Computed values

monoclinic BiPd4InSb2 [Cc, No. 9] by DFT-HSE06 => D(E) averaged from about 0.4 eV below to about 0.4 eV above EF 0.346 states/eV per atom
monoclinic HgSn5Se6 [C2/m, No. 12] by vdW-DF-cx (remark: doubtful: it includes the strain energy of another functional's geometry) => E_form -0.46 eV/atom
TiSnTaTe6 [P3m1] by optB88-vdW => D(E) averaged from about 0.2 eV below to about 0.2 eV above EF 0.606 states/eV per atom
Ca2CoZnO2S2 [P3m1] by WC => E_form -1.75 eV/atom
tetragonal CaSb2O4 [I4/mmm, No. 139], constrained to the CaIn2O4 lattice by DFT-HSE06 => computed energy band gap 2.32 eV
hexagonal RhSrO3 [P6_3/mmc, No. 194] by DFT-HSE06 => D(E) averaged from about 0.2 eV below to about 0.2 eV above EF 0.297 states/eV per atom
Ba3PbO5 [P-43m] by OFR2 => effective mass of electrons 0.44 m₀
trigonal Al2Co2Ge [P-3m1, No. 164] by DFT-r2SCAN => E_form -0.34 eV/atom
FePtB2 [Amm2] by r2SCAN+rVV10 => net magnetic moment μ 0.39 Bohr magnetons per atom
TaSe5 [Cmcm] by optB88-vdW => D(E) averaged from about 0.4 eV below to about 0.4 eV above EF 0.359 states/eV per atom
monoclinic In2Sc3Y3N8 [P2/m, No. 10] by LAK => effective mass of electrons 0.35 m₀
orthorhombic MoV2O8 [Cmm2, No. 35] by DFT-r2SCAN => cell volume per atom 13.0 Å3/atom; vs observed: volume = 13.18 Å³/atom (diffraction)